Calculated properties

Compound	Space group	Case	Method	Remark	Result	experiment
hexagonal Al1 C1 Ta1 Zr1	P-6m2, no. 187	-	DFT-HSE06	doubtful: it includes the strain energy of another functional's geometry	E<sub>f</sub> -0.74 eV per atom	-
3R-cuprous aluminate	-	(10-10) in-plane biaxial strain of +2%	DFT-r2SCAN	-	static dielectric constant ε<sub>0</sub> 9.3	unstrained CuAlO2 (R-3m): static permittivity = 5.5 (single crystal, along c, polarized infrared reflectance)
ZnAl2SnN4	I-42m	-	r2SCAN+SOC	-	harmonic average of the effective mass of holes over crystal directions 0.485 m_0	-
orthorhombic C1 N4 Si2	Aea2, no. 41	+1% (001) biaxial strain, out-of-plane dimension fixed	r2SCAN+D4	without LO-TO splitting	highest optical phonon frequency at Γ 2305 cm-1	-
Ta2CrCo	Fm-3m	on the lattice of Ta2CrRu	DFT (LDA)	-	average DOS within approximately ±0.2 eV of the Fermi level 0.854 states/eV per atom; mean magnitude of the group velocity on the Fermi surface 2.951 10⁵ m/s; spin polarisation in the vicinity of the Fermi level 29.36 %; maximum site-projected spin moment 0.836 μ_B	-
monoclinic Ag3 Al1 Ga2 O6	C2/m, no. 12	-	DFT-PBEsol	-	average electron effective mass 0.38 m_0	-
orthorhombic Hf1 Mo1 N4 Zr2	Pmmm, no. 47	-	DFT (LDA)	-	average DOS within approximately ±0.2 eV of the Fermi level 0.379 states/eV per atom	-
trigonal Hf1 Mo4 Se9 Te1	P3m1, no. 156	-	rVV10	-	lowest Γ-point phonon frequency excluding acoustic modes (imaginary reported as negative) 14.12 cm-1	-